Simulation summary

[r2SCAN+D4] rock-salt magnesium oxide, at a pressure of 1.5 GPa: average volume per atom = 9.1 Å³ per atom; vs measured: MgO (Fm-3m) at ambient pressure: volume 9.31 Å³/atom (296 K, diffraction)
[DFT-r2SCAN] LaNi2Si2 (space group I4/mmm, No. 139): product of resistivity and electron mean free path along the c direction = 10.60 10⁻¹⁶ Ω m²
[DFT-PBEsol] Mg2H3F (space group Imma, No. 74): enthalpy of formation = -1.03 eV/atom
[PET-OMat-S (machine-learned potential)] NiPd (space group I41/amd): elastic stiffness coefficient c44 = 80.78 GPa, Poisson's ratio (Voigt–Reuss–Hill average) = 0.357
[rev-vdW-DF2] L12 Pd3Sn, fixed Pd3Pb cell: Voigt–Reuss–Hill shear modulus = 45.01 GPa, E_VRH = 119.3 GPa, elastic stiffness coefficient c11 = 161.6 GPa, elastic stiffness coefficient c12 = 90.53 GPa, elastic stiffness coefficient c44 = 52.71 GPa, Poisson's ratio (Voigt–Reuss–Hill average) = 0.326
[DFT-PBEsol] AlBPSb (space group P3m1, No. 156), at a pressure of 3 GPa: harmonic mean of the directional hole effective masses = 0.287 m₀
[DFT-PBEsol] cubic niobium monocarbide, at a pressure of 2.5 GPa (remark: without LO-TO splitting): maximum zone-center phonon frequency (no LO-TO splitting) = 550 cm⁻¹; vs measured: NbC (Fm-3m) at ambient pressure: zone-centre TO phonon 17 THz (zone-centre optical mode, TO and LO not distinguished)
[r2SCANh] wurtzite InN (space group P63mc), -1.5% biaxial strain in the (0001) plane: theoretical energy band gap = 0.69 eV; vs measured: unstrained InN (wurtzite, P63mc): band gap 0.7 eV (298 K, approximate)
[DFT-PBE] hexagonal niobium diboride, -2% strain applied along the [11-20] axis: DOS near E_F (about ±0.2 eV) = 0.339 states/eV per atom, mean magnitude of the group velocity on the Fermi surface = 8.362 10⁵ m/s
[PBE+D3(BJ)] B2 CdAg (remark: without LO-TO splitting): maximum zone-center phonon frequency (no LO-TO splitting) = 141 cm⁻¹
[DFT-PBEsol] Ti3Ru2Os (space group P-3m1, No. 164): calculated density = 10.46 g cm⁻³, average nearest-neighbor distance = 2.639 Å, cell length a = 4.311 Å, cell length c = 5.289 Å, mean nearest-neighbour (NN) distance of osmium for a coordination number of 8 = 2.642 Å, mean nearest-neighbour (NN) distance of ruthenium for a coordination number of 8 = 2.641 Å
[LDA+SOC] TiCuAl (space group P3m1), on the lattice of NiCuAl: DOS near E_F (about ±0.2 eV) = 0.530 states/eV per atom, mean magnitude of the group velocity on the Fermi surface = 2.440 10⁵ m/s